Task: estimate the r²SCAN result for Sc2GeTe4 (C2/m).
Answer: ΔEf -1.00 eV/atom

Q: What does r²SCAN give for TaAl2 (I41/amd)?
A: The ΔEf is -0.27 eV/atom.

Q: What does r²SCAN give for Cu2Se3 (Pmma)?
A: The ΔEf is -0.10 eV/atom.

Task: estimate the r²SCAN result for Ti2BN (Cmcm).
Answer: ΔEf -1.45 eV/atom

Task: estimate the r2SCAN+rVV10 result for Li3Nb7O19 (P6_3/m).
Answer: ΔEf -2.81 eV/atom

Task: estimate the r²SCAN result for Pd2Ge (I4/mmm).
Answer: ΔEf -0.44 eV/atom

Q: What does r²SCAN give for Y8Si11 (Imm2)?
A: The ΔEf is -0.79 eV/atom.

Q: What does r²SCAN give for CsCl-type AuCd?
A: The ΔEf is -0.21 eV/atom.
Experimentally, it has a formation enthalpy of -37.8 kJ/mol.